Calculated properties

r2SCAN+U gives GaNi2AgF8 (space group Cmmm) a largest on-site spin moment (sphere-integrated) of 1.75 μ_B. r2SCAN meta-GGA predicts that Rb2ReF7 (space group C2/c) has a largest on-site spin moment (sphere-integrated) of 0.98 μ_B. r2SCAN meta-GGA predicts that In5CrZr (space group P4/mmm) has a largest on-site spin moment (sphere-integrated) of 3.40 μ_B. r2SCAN+U gives NiMgPbO4 (space group Imma) a largest on-site spin moment (sphere-integrated) of 1.70 μ_B and an E(best non-AM order) − E(best AM order) of -8.5 meV per magnetic atom. r2SCAN meta-GGA gives Mn2Ca2C2N (space group C2/m) a largest on-site spin moment (sphere-integrated) of 1.77 μ_B. r2SCAN meta-GGA gives Cr5Ge3 (space group I4/mcm) a largest on-site spin moment (sphere-integrated) of 3.04 μ_B, an average spin splitting in the highest 1 eV of occupied states of 0.020 eV, an average spin splitting in the lowest 1 eV of unoccupied states of 0.017 eV and a maximal spin polarization P of the charge current of 0.0 %. r2SCAN+rVV10 predicts that CeTeS (space group Pnma) has a largest on-site spin moment (sphere-integrated) of 0.32 μ_B, an average spin splitting in the highest 1 eV of occupied states of 0.010 eV, an average spin splitting in the lowest 1 eV of unoccupied states of 0.005 eV and an E(best non-AM order) − E(best AM order) of -0.4 meV per magnetic atom. r2SCAN+U predicts that Cr2FeKO8 (space group C2/m) has a largest on-site spin moment (sphere-integrated) of 3.99 μ_B. r2SCAN meta-GGA gives PtRhV2 (space group P4/mmm) a largest on-site spin moment (sphere-integrated) of 0.79 μ_B, an average spin splitting in the highest 1 eV of occupied states of 0.045 eV, an average spin splitting in the lowest 1 eV of unoccupied states of 0.029 eV and an E(best non-AM order) − E(best AM order) of 5.6 meV per magnetic atom. r2SCAN meta-GGA gives Sn2GaNi9 (space group P4/mmm) a largest on-site spin moment (sphere-integrated) of 0.50 μ_B. r2SCAN meta-GGA predicts that Ti3TlC (space group Pm-3m) has a largest on-site spin moment (sphere-integrated) of 0.27 μ_B. When FeCsO2 (Pbca) is measured, the ordered moment is 3.9 μB (for Fe, neutron powder diffraction). r2SCAN+U predicts that FeCsO2 (space group Fd-3m) has a largest on-site spin moment (sphere-integrated) of 3.64 μ_B.